Crystal  Space group  Case  Theory  Result  experiment
anatase-type tin dioxide  I4_1/amd  -3% uniaxial strain along [110]  PBEsol  lattice constant a 3.987 Å; lattice constant c 10.35 Å; density 6.088 g/cm³; mean distance to the nearest neighbour 2.055 Å; shortest distance from Sn to its first shell of neighbours 2.055 Å; longest distance from Sn to its first shell of neighbours 2.090 Å  unstrained SnO2 (tetragonal, hexagonal or orthorhombic): density = 6.95 g/cm³
HfZr3Ti2N6  Cm  -  PBEsol  lattice constant a 10.39 Å; lattice constant b 3.144 Å; lattice constant c 8.887 Å; density 7.986 g/cm³; mean distance to the nearest neighbour 2.180 Å; β of the conventional cell 115.2 °  -
CuInSSe  Pmm2  -0.75% uniaxial strain along [100]  PBEsol  lattice constant a 3.962 Å; lattice constant b 4.006 Å; lattice constant c 5.634 Å; density 5.374 g/cm³; mean distance to the nearest neighbour 2.369 Å; shortest distance from Se to its first shell of neighbours 2.413 Å  -
W5Mo2N7  P-6m2  +2% uniaxial strain along [0001]  r²SCAN  lattice constant a 2.845 Å; lattice constant c 20.62 Å; density 13.89 g/cm³; mean distance to the nearest neighbour 2.177 Å; shortest distance from N to its first shell of neighbours 2.138 Å; longest distance from N to its first shell of neighbours 2.286 Å  -
TiPtSe4  P-3m1  -  rev-vdW-DF2  lattice constant a 3.659 Å; lattice constant c 11.13 Å; density 7.193 g/cm³; mean distance to the nearest neighbour 2.549 Å; shortest distance from Se to its first shell of neighbours 2.512 Å; longest distance from Se to its first shell of neighbours 2.587 Å  -
BaAlGeH  P3m1  -0.75% uniaxial strain along [0001]  PBEsol  lattice constant a 4.334 Å; lattice constant c 5.051 Å; density 4.810 g/cm³; mean distance to the nearest neighbour 2.148 Å; shortest distance from Al to its first shell of neighbours 1.741 Å; longest distance from Al to its first shell of neighbours 1.741 Å  unstrained BaAlGeH (P3m1): a = 4.344 Å (295 K, powder X-ray diffraction)
HfSi2O6  C2  +1.6% biaxial strain in the (001) plane  PBE  lattice constant a 10.06 Å; lattice constant b 5.092 Å; lattice constant c 5.834 Å; density 3.676 g/cm³; mean distance to the nearest neighbour 1.668 Å; shortest distance from Si to its first shell of neighbours 1.631 Å  -
Ba2PbNb3O9  P4/mmm  at 5 GPa  r²SCAN  lattice constant a 4.046 Å; lattice constant c 12.19 Å; density 7.529 g/cm³; mean distance to the nearest neighbour 2.189 Å; mean distance from the Nb site to its 6 nearest neighbours 2.026 Å  -
Ga4N2PAs  P3m1  +0.75% uniaxial strain along [0001]  PBE  lattice constant a 3.591 Å; lattice constant c 12.01 Å; density 5.112 g/cm³; mean distance to the nearest neighbour 2.134 Å; shortest distance from N to its first shell of neighbours 1.979 Å; longest distance from N to its first shell of neighbours 2.143 Å  -
Ca2PtZn  Amm2  -1.6% uniaxial strain along [010]  PBE  lattice constant a 4.367 Å; lattice constant b 4.160 Å; lattice constant c 10.88 Å; density 5.724 g/cm³; mean distance to the nearest neighbour 2.823 Å; shortest distance from Zn to its first shell of neighbours 2.587 Å  -
2H-SiGe  -  -  PBEsol  lattice constant a 3.900 Å; lattice constant c 6.442 Å; density 3.942 g/cm³; mean distance to the nearest neighbour 2.393 Å  -
NbWSe3Te  P3m1  +1% biaxial strain in the (0001) plane  rev-vdW-DF2  lattice constant a 3.470 Å; lattice constant c 13.05 Å; density 7.828 g/cm³; mean distance to the nearest neighbour 2.617 Å; shortest distance from Te to its first shell of neighbours 2.738 Å; longest distance from Te to its first shell of neighbours 2.738 Å  -
NaCrP2S7  C2  +2.4% biaxial strain in the (001) plane  PBE  lattice constant a 8.852 Å; lattice constant b 9.989 Å; lattice constant c 6.607 Å; density 2.117 g/cm³; mean distance to the nearest neighbour 2.179 Å; shortest distance from P to its first shell of neighbours 2.036 Å  -
InGa4As5  R3m  +0.8% uniaxial strain along [1-100]  PBE  lattice constant a 4.150 Å; lattice constant c 50.59 Å; density 5.099 g/cm³; mean distance to the nearest neighbour 2.504 Å; shortest distance from Ga to its first shell of neighbours 2.480 Å; longest distance from Ga to its first shell of neighbours 2.527 Å  -
t-zirconia  -  +1.2% uniaxial strain along [001]  PBEsol  lattice constant a 3.582 Å; lattice constant c 5.238 Å; density 6.088 g/cm³; mean distance to the nearest neighbour 2.072 Å; shortest distance from Zr to its first shell of neighbours 2.072 Å; longest distance from Zr to its first shell of neighbours 2.072 Å  unstrained ZrO2 (P42/nmc): a = 3.592, c = 5.179 Å (diffraction); unstrained ZrO2 (tetragonal, P42/nmc): density = 6.1 g/cm³ (high-temperature form)
Cr6Fe11C5  C2/m  -  PBE  lattice constant a 10.35 Å; lattice constant b 7.374 Å; lattice constant c 6.281 Å; β of the conventional cell 119.4 °  -